When unstrained LaRhAs (I41md) is measured, the volume is 21.84 Å³/atom (diffraction). Calculations on LaRhAs (lanthanum rhodium arsenide) (I41md) (-0.75% isotropic strain within the (001) plane) with r2SCAN+SOC yield a volume of 21.9 Å³ per atom.

Calculations on MnPd2PtO6 (manganese palladium platinum oxide) (Cmmm) (+1.5% isotropic strain within the (001) plane) with WC yield a calculated band gap of 0.00 eV.

With optB88-vdW, we obtain for ordered Zr0.25Hf0.75C (Cmmm) a density of states within about 0.2 eV of the Fermi level of 0.138 states/eV per atom.

With PET-OMAD-S (machine-learned potential), we obtain for Sr2SbI (R-3m) an energy of formation of -1.41 eV per atom.

With HSE06 hybrid DFT, we obtain for ZrWCoSi2 (zirconium tungsten cobalt silicide) (I-4m2) (+1.5% isotropic strain within the (110) plane) a density of states within about 0.2 eV of the Fermi level of 0.307 states/eV per atom, a spin polarisation near the Fermi level of -5.44 % and a largest spin moment on one atom of 2.080 μB.

Calculations on silver gallium selenide (Amm2) with N12 yield a density of states within about 0.4 eV of the Fermi level of 0.218 states/eV per atom.

With AM05, we obtain for AlGa2P2Sb (Cm) (-2% biaxial strain in the (100) plane) an energy relative to the unstrained cell of 8.906 meV/atom and a mean in-plane stress, positive in tension of -3.152 GPa.

Calculations on NbNiGa (F-43m) with HSE06 hybrid DFT yield a highest zone-centre vibration of the computed cell of 271.8 cm⁻¹.

Calculations on Hf2GeN (P63/mmc) with optB88-vdW yield an energy of formation of -1.26 eV per atom.

Calculations on LaIrZn (P-6m2) with rev-vdW-DF2 yield a lowest optical phonon at the zone centre (negative if imaginary) of 58.90 cm⁻¹.

Calculations on Li4BaSb2 (lithium barium antimonide) (R-3m) with DFT (PBEsol) yield an energy of formation of -0.80 eV per atom.

With rev-vdW-DF2, we obtain for Hg3SSeTe (Imm2) a volume of 31.2 Å³ per atom.

With r2SCAN meta-GGA, we obtain for KNaTeBr6 (P312) a lowest optical phonon at the zone centre (negative if imaginary) of 10.14 cm⁻¹, a mean electronic relative permittivity of 3.347, a long-wavelength refractive index (mean over directions) of 1.829 and a birefringence (extraordinary less ordinary index) of -0.067.

With SCAN, we obtain for YTi2InC (yttrium titanium indium carbide) (P4/mmm) a calculated band gap of 0.00 eV.

Calculations on ZrMoN (zirconium molybdenum nitride) (P4/nmm) ([110] axis strained uniaxially by +1%) with r2SCAN meta-GGA yield an electron-phonon coupling constant λ of 0.495 and an electrons' mean free path at 300 K of 7.042 nm.

With MS-PBEl, we obtain for GeSn2 (P3m1) (under uniaxial strain of +4.5% in the [0001] direction, other dimensions fixed) a density of states within about 0.4 eV of the Fermi level of 0.162 states/eV per atom.